Y2SiS (I41/amd)
functional: r2SCAN+rVV10
ΔH_f: -1.64 eV atom⁻¹

Cd2GeSiP4 (I-4)
functional: r²SCAN
ΔH_f: -0.23 eV atom⁻¹

RbNaO (P4/nmm)
functional: r²SCAN
ΔH_f: -1.21 eV atom⁻¹

Cu2Pu3Si3 (Cmcm, No. 63)
functional: r²SCAN
ΔH_f: -0.52 eV atom⁻¹

Ti6Ge5 (Ibam, No. 72)
functional: DFT-LDA
ΔH_f: -0.76 eV atom⁻¹
experimental value: formation enthalpy -772 kJ/mol (give or take 0.052, by the third law with an estimated entropy, at 298 K, by Knudsen effusion mass spectrometry)

Pd4SrSi (Pnma, No. 62)
functional: r²SCAN
ΔH_f: -0.69 eV atom⁻¹

Ca2Zn7Al (P-4m2)
functional: r²SCAN
ΔH_f: -0.27 eV atom⁻¹

Ir13Fe3 (Im-3m, No. 229)
functional: r²SCAN
ΔH_f: -0.07 eV atom⁻¹

Cr3GeN (P-421m, No. 113)
functional: GGA-PBEsol
ΔH_f: -0.36 eV atom⁻¹

ThNi2In2 (C2/m)
functional: r²SCAN
ΔH_f: -0.43 eV atom⁻¹

Pt12Si5 (I4/m, No. 87)
functional: r²SCAN
ΔH_f: -0.58 eV atom⁻¹

KLaCu2As2 (P-3m1)
functional: r²SCAN
ΔH_f: -0.82 eV atom⁻¹

Cr3Mg2LuS8 (R-3m, No. 166)
functional: r²SCAN
ΔH_f: -1.44 eV atom⁻¹

CdIn2GeN4 (I-42m)
functional: r²SCAN
ΔH_f: -0.09 eV atom⁻¹

NiHf2 (I4/mcm, No. 140)
functional: r²SCAN
ΔH_f: -0.32 eV atom⁻¹

Al3Th2Si (Pmm2, No. 25)
functional: r²SCAN
ΔH_f: -0.54 eV atom⁻¹

Nb6Mo5Ir (Immm)
functional: r²SCAN
ΔH_f: -0.24 eV atom⁻¹

Co3MnGe2 (P-3m1, No. 164)
functional: r²SCAN
ΔH_f: -0.19 eV atom⁻¹

NaCl-type lanthanum antimonide
functional: r2SCAN+rVV10
ΔH_f: -1.52 eV atom⁻¹
experimental value: formation enthalpy -70.8 kcal/mol (NaCl type)

Li(NH3)BH4 (lithium borohydride monoammoniate) (P212121, No. 19)
functional: r2SCAN+rVV10
ΔH_f: -0.40 eV atom⁻¹

PtCrO4 (Cmmm)
functional: r2SCAN+U
ΔH_f: -1.41 eV atom⁻¹

beta-iron disilicide
functional: HSEsol
ΔH_f: -0.18 eV atom⁻¹
experimental value: formation enthalpy -81.2 kJ/mol (β)

AlCuSeS (I212121, No. 24)
functional: r²SCAN
ΔH_f: -0.85 eV atom⁻¹

Heusler InAu2Th
functional: r²SCAN
ΔH_f: -0.70 eV atom⁻¹